[PBE0-1/3] hexagonal ordered Si₀.₅Ge₀.₅ (P6̄m2): calculated smallest valence-to-conduction band gap at the same k-point = 2.311 eV
[r2SCAN] low quartz (silicon(IV) oxide), +0.5% uniaxial strain along [0001]: calculated smallest valence-to-conduction band gap at the same k-point = 6.871 eV [expt.: unstrained SiO2 (P42/mnm): optical gap 8.75 eV (single crystal, 290 K, optical absorption threshold)]
[r2SCAN] Ga2AlAs3 (P3m1), +3.6% biaxial strain in the (0001) plane: calculated smallest valence-to-conduction band gap at the same k-point = 0.551 eV
[sX-LDA] rhombohedral MgZrN₂ (R3̄m), at 15 GPa: calculated smallest valence-to-conduction band gap at the same k-point = 2.785 eV
[DD-r2SCANH] monoclinic ordered Mg₀.₇₅Cd₀.₂₅S₀.₇₅Se₀.₂₅ (Cm): calculated smallest valence-to-conduction band gap at the same k-point = 4.305 eV
[r2SCAN] tetragonal Ca₂MgNP (P4/mmm) (remark: doubtful: the gap is so narrow that the bands may be crossed or inverted): calculated smallest valence-to-conduction band gap at the same k-point = 0.058 eV
[r2SCAN] trigonal InCuS₂ (P3m1): calculated smallest valence-to-conduction band gap at the same k-point = 0.868 eV [expt.: InCuS2 (chalcopyrite, I-42d): band gap 1.5 eV]
[HSE06] α-PbO2-type GeO2 (Pbcn), -0.75% biaxial strain in the (001) plane: calculated smallest valence-to-conduction band gap at the same k-point = 4.137 eV [expt.: unstrained GeO2 (rutile, P42/mnm): optical gap 5.35 eV (direct-allowed transition)]